tetragonal neodymium vanadate by revPBE => formation energy -2.9 eV/atom
K3Ta2AsSe11 (Cc, #9) by optB86b-vdW => formation energy -0.7 eV/atom
spinel iron chromium sulfide (Fd-3m, #227) by revTPSS => formation energy -0.6 eV/atom [measured: formation enthalpy = -566.8 kJ/mol (daubreelite, 298.15 K)]
KV2O4(IO3)3 (Ima2, #46) by r²SCAN+rVV10 => formation energy -1.3 eV/atom
farringtonite magnesium phosphate by optB88-vdW => formation energy -2.8 eV/atom [measured: formation enthalpy = -3.0141 eV/atom (farringtonite, 298 K)]
CoSn-type RhPb by rVV10 => formation energy 0.0 eV/atom [measured: formation enthalpy = -33 kJ/mol (high-temperature direct synthesis calorimetry)]
Pb2(VO)3(SeO3)5 (Pnma) by r²SCAN+rVV10 => formation energy -1.5 eV/atom
Y5Pb3 (P6_3/mcm, #193) by SCAN => formation energy -0.8 eV/atom [measured: formation enthalpy = -0.672 eV per atom (give or take 0.037, by direct synthesis calorimetry)]